Simulation summary

compound & space group & case & method & remark & result & observed \\
\hline
Hf$_3$Ir$_2$PdGaAl$_2$ & Amm2, no. 38 & - & GGA-PBEsol & doubtful: the k-mesh, or the interpolation on it, may be too coarse & refractive index at 589 nm 3.491 & - \\
Cd$_2$SnZnO$_4$ & Imm2, no. 44 & - & DFT-LDA & doubtful: it relaxed to a cell whose proportions differ from the given one's by over 8% & density of states within about 0.2 eV of the Fermi level 0.074 states/eV per atom & - \\
NdS$_3$ & Cmcm, no. 63 & external pressure of 2 GPa & rev-vdW-DF2 & - & lattice constant a 3.725 Å; lattice constant b 22.77 Å; lattice constant c 3.724 Å; density 5.055 g/cm³; mean distance to the nearest neighbour 2.697 Å; shortest distance from Nd to its first shell of neighbours 2.760 Å & - \\
ZrNiCuIn & F-43m, no. 216 & - & PET-OMat-S (machine-learned potential) & - & bulk modulus 126 GPa & - \\
LaIn$_2$BiSe$_4$ & P2/m, no. 10 & - & r²SCAN & - & energy of formation -0.98 eV/atom & - \\
Ga$_3$Al$_3$N$_4$P$_2$ & P3m1, no. 156 & -3% uniaxial strain parallel to [11-20] & r²SCAN & - & mean transverse strain 0.734 % & - \\
SrCuSe2 & Cmcm & -1.2% biaxial strain in the (001) plane & PBEsol+DMFT & - & largest lasting moment of a d shell in the paramagnet 0.000 μB; largest instantaneous moment of a d shell 0.426 μB; mass enhancement of the quasiparticles 1.006 & - \\
USn & P4/mmm, no. 123 & - & GGA-PBEsol & without LO-TO splitting & top optical phonon 156 cm-1 & - \\
Fe$_6$InSb & P4/mmm, no. 123 & +2.4% (001) biaxial strain & HSE & doubtful & energy relative to the unstrained cell 5.888 meV/atom; mean in-plane stress, positive in tension 2.301 GPa & - \\
ZrCoSi & Pnma, no. 62 & -3% (100) biaxial strain & HISS & - & density of states within about 0.4 eV of the Fermi level 0.424 states/eV per atom; energy relative to the unstrained cell 33.51 meV/atom; mean in-plane stress, positive in tension -13.03 GPa & - \\
FePt$_3$ & P4/mmm, no. 123 & - & WC & not the ground state & energy of formation -0.14 eV/atom & FePt3 (Pm-3m): formation enthalpy -82.78 kJ/mol (high-temperature direct synthesis calorimetry) \\
CaZn & Cmcm, no. 63 & - & r²SCAN & - & energy of formation -0.25 eV/atom & - \\
ScAl$_2$GeNO & R-3m, no. 166 & - & TASK & - & calculated band gap 0.00 eV & - \\
Cu$_4$NiCd & P4/mmm, no. 123 & - & DFT-LDA & - & energy of formation 0.05 eV/atom & - \\
Zr2Ni2Cu & C2/c & - & PET-OMat-S (machine-learned potential) & - & bulk modulus 140 GPa & - \\
Ag2SnSSe2 & Cmc21 & - & GGA-PBEsol & - & volume 25.7 Å³/atom & - \\
KCu$_4$S$_3$ & P4/mmm, no. 123 & biaxially strained by +2% in the (001) plane, cell otherwise fixed & optB88-vdW & - & density of states within about 0.2 eV of the Fermi level 0.525 states/eV per atom & - \\
Pb2STe & Pmc21 & - & GGA-PBEsol & - & volume 31.6 Å³/atom & - \\
HfZrAg & P4/nmm, no. 129 & - & GGA-PBEsol & - & volume 20.2 Å³/atom & - \\
MnNi3 & I4/mmm & - & r²SCAN & - & lattice constant a 3.565 Å; lattice constant c 14.13 Å; density 8.543 g/cm³; mean distance to the nearest neighbour 2.505 Å & - \\
CuZnS$_2$O$_8$ & C2/m, no. 12 & biaxially strained by +2.25% in the (001) plane, cell otherwise fixed & GGA-PBEsol & - & net moment 0.08 μB/atom & - \\
Nb$_4$Al$_3$Mo$_2$ & P-3m1, no. 164 & - & r²SCAN & - & volume 16.6 Å³/atom & - \\
Cu$_2$AlGaSe$_4$ & I-4, no. 82 & - & r²SCAN & - & hole mass (harmonic mean over directions) 0.346 m_e; median energy of the optical transitions 5.031 eV & - \\
RhPtAl$_2$ & Fm-3m, no. 225 & keeping the RhNiAl$_2$ lattice & MACE-MPA-0 (machine-learned potential) & - & shear modulus (Hill average) 60.91 GPa; Young's modulus (Hill average) 171.0 GPa; elastic constant C11 320.4 GPa; elastic constant C12 283.2 GPa; elastic constant C44 127.1 GPa; Poisson's ratio (Hill average) 0.404 & - \\
Pd$_2$Co$_8$Ni & C2/m, no. 12 & - & HSE & - & density of states within about 0.4 eV of the Fermi level 0.328 states/eV per atom; spin polarisation near the Fermi level -36.23 %; largest spin moment on one atom 2.223 μB & - \\
C4H3BrN2 & P21/c & - & HSE06+D3(BJ) & - & calculated band gap 4.55 eV & - \\
TaPt$_6$Sn & P4/mmm, no. 123 & -3% (001) biaxial strain & LAK & - & density of states within about 0.2 eV of the Fermi level 0.530 states/eV per atom & - \\
NiTeMoO$_6$ & P2$_1$2$_1$2, no. 18 & - & r²SCAN & not the ground state & net moment 0.22 μB/atom & - \\
chalcopyrite CuGaSe2 & I-42d & -1.6% biaxial strain in the (110) plane & HSE & - & onset of strong absorption (10 per μm) 2.802 eV; reflectance at 589 nm 23.66 %; refractive index at 589 nm 2.881; extinction coefficient at 589 nm 0.178; refractive index at 193 nm 2.579; extinction coefficient at 193 nm 1.738 & unstrained CuGaSe2 (chalcopyrite, I-42d): refractive index 2.72 \\
KNp$_2$Te$_6$ & Immm, no. 71 & biaxially strained by +3% in the (001) plane, cell otherwise fixed & GGA-PBEsol & - & mean distance to the nearest neighbour 3.100 Å; shortest distance from Np to its first shell of neighbours 3.076 Å; longest distance from Np to its first shell of neighbours 3.228 Å & - \\
Sc$_2$MnTeO$_8$ & Cmmm, no. 65 & ferromagnetically ordered & TPSSh & - & onset of strong absorption (10 per μm) 3.334 eV; reflectance at 589 nm 16.05 %; refractive index at 589 nm 2.337; extinction coefficient at 589 nm 0.002; refractive index at 193 nm 2.068; extinction coefficient at 193 nm 0.846 & - \\
Bi$_3$NbO$_7$ & C222$_1$, no. 20 & +2.4% (010) biaxial strain & r²SCAN & - & lattice constant a 8.074 Å; lattice constant b 10.69 Å; lattice constant c 7.797 Å; density 8.212 g/cm³; mean distance to the nearest neighbour 2.135 Å; shortest distance from O to its first shell of neighbours 1.901 Å & - \\